First-principles data

[DFT (LDA)] beta-Cr2N [P-31m], +1.5% biaxial strain in the (0001) plane, other dimensions held: mean density of states in a window of roughly ±0.2 eV centred on E_F = 1.026 states/eV per atom
[DFT-PBEsol] InAl2Bi3 [P3m1]: ρ = 6.492 g/cc, average nearest-neighbor distance = 2.772 Å, lattice parameter a = 4.579 Å, c lattice constant = 11.21 Å, ⟨d_NN⟩ (Bi site, 4-fold coordination) = 2.805 Å
[DFT-PBEsol] ZnCo6P4 [P-6m2]: atomic volume = 11 A^3/atom
[DFT-PBEsol] chalcopyrite GaCuTe2 [No. 122]: ρ = 6.014 g/cc, average nearest-neighbor distance = 2.568 Å, lattice parameter a = 5.989 Å, c lattice constant = 11.96 Å, ⟨d_NN⟩ (Cu site, 4-fold coordination) = 2.543 Å; vs experiment: density 5.99 g/cm³ (chalcopyrite), a = 6.019, c = 11.931 Å (polycrystal, 99% dense, powder XRD)
[PBE+U] CoNiZn2O4 [C2/m]: atomic volume = 10 A^3/atom
[PET-OMat-S (machine-learned potential)] Ge2Si5C5 [No. 156], at 1 GPa: atomic volume = 13 A^3/atom
[PBE+D3(BJ)] chalcopyrite AgGaSe2 [I-42d], +0.8% uniaxial strain along [100]: calculated E_g = 0.3 eV; vs experiment: unstrained AgGaSe2 (I-42d): band gap 1.83 eV
[DFT-PBE] VNbN2 [No. 8]: E_form = -1.1 eV/atom
[DFT-PBE] CuAgBr2 [P-4m2] (remark: doubtful: it includes the strain energy of another functional's geometry): E_form = -0.3 eV/atom
[r²SCAN+D3(BJ)] Zn2CdTe3 [No. 156], at 2 GPa: calculated smallest direct gap = 1.419 eV
[GW (G0W0@PBE)] CuAu-I Ga0.5Al0.5As: calculated E_g = 1.9 eV
[SevenNet-l3i5 (machine-learned potential)] cubic perovskite MoPbO3 [No. 221]: compression modulus = 157 GPa
[DFT-PBEsol] Ag2MnLa [No. 123]: net spin moment = 1.0 μB per atom
[DFT-PBEsol] Y2ZrSiO7 [Cm]: atomic volume = 14 A^3/atom
[MACE-MPA-0 (machine-learned potential)] Ti2Ni [No. 225]: E_form = 0.0 eV/atom; vs experiment: Ti2Ni (cubic, Fd-3m): formation enthalpy -80.8 kJ/mol (298 K)
[SCAN] Hf2Si3C5 [No. 156]: atomic volume = 12 A^3/atom
[SCAN] ReMn5Pt2 [Amm2], -2.4% uniaxial strain along [001], other dimensions held: mean density of states in a window of roughly ±0.2 eV centred on E_F = 0.461 states/eV per atom
[DFT-PBEsol] MoVN2 [No. 166]: atomic volume = 9 A^3/atom
[DFT (r2SCAN)] Ti2ZrPb3O9 [No. 6], -1.5% uniaxial strain along [010] (remark: doubtful): electron effective mass = 1.23 m_e
[hybrid DFT (HSE06)] Mg2AsBr [No. 160], on the lattice of Mg2AsCl: calculated E_g = 0.9 eV
[DFT (LDA)] Zr5C3Si2 [No. 166], at 6 GPa: lattice parameter a = 3.245 Å, c lattice constant = 47.67 Å, ρ = 6.284 g/cc, average nearest-neighbor distance = 2.356 Å, shortest bond length from C to its first coordination sphere = 2.228 Å, distance from C to its farthest first-shell neighbor = 2.321 Å
[SCAN] CoNiSi4 [R-3m], -1% biaxial strain in the (0001) plane: calculated E_g = 0.0 eV
[DFT-PBE] BaTi2HfO6 [R32], at 6 GPa: mean density of states in a window of roughly ±0.2 eV centred on E_F = 0.362 states/eV per atom, spin polarisation near the Fermi level = 49.73 %, maximum local spin moment = 0.789 Bohr magnetons
[DFT (r2SCAN)] K2GeBr6 [No. 14]: ρ = 3.699 g/cc, average nearest-neighbor distance = 2.688 Å, lattice parameter a = 7.334 Å, b-axis length = 7.372 Å, c lattice constant = 12.74 Å, lattice angle β of the conventional cell = 124.8 °
[PBE+U] VNa2SiO5 [No. 129]: net spin moment = 0.1 μB per atom
[LAK] TaFeO4 [No. 35] (remark: not the ground state; doubtful: it includes the strain energy of another functional's geometry): energy difference ΔE with respect to the P21/c phase = -14.58 meV/atom
[DFT-PBEsol] ZnPbSeTe [No. 69]: atomic volume = 27 A^3/atom
[DFT-PBE] HfRbCsI6 [No. 216] (remark: doubtful): reciprocal of the direction-averaged inverse hole effective mass = 1.003 m_e
[PET-OMat-S+D3(BJ) (machine-learned potential)] ordered W0.5Mo0.5S1.75Se0.25 [No. 8], -2.4% biaxial strain in the (100) plane: energy difference ΔE with respect to the unstrained lattice = 17.16 meV/atom, average in-plane stress (tensile positive) = -6.688 GPa
[DFT-PBEsol] AlAg2Pt2As [No. 99], +0.5% biaxial strain in the (100) plane: c lattice constant = 6.407 Å, ρ = 11.60 g/cc, average nearest-neighbor distance = 2.552 Å, shortest bond length from Pt to its first coordination sphere = 2.527 Å, distance from Pt to its farthest first-shell neighbor = 3.055 Å, strain perpendicular to the (100) plane = -0.763 %
[PET-OMAD-S+D3(BJ) (machine-learned potential)] ordered CuGa0.5Al0.5S2 [No. 82], +2.25% biaxial strain in the (001) plane: energy difference ΔE with respect to the unstrained lattice = 4.863 meV/atom, average in-plane stress (tensile positive) = 1.939 GPa
[GW (G0W0@PBE)] InAlO3 [P63/mmc], at 3 GPa: calculated E_g = 3.9 eV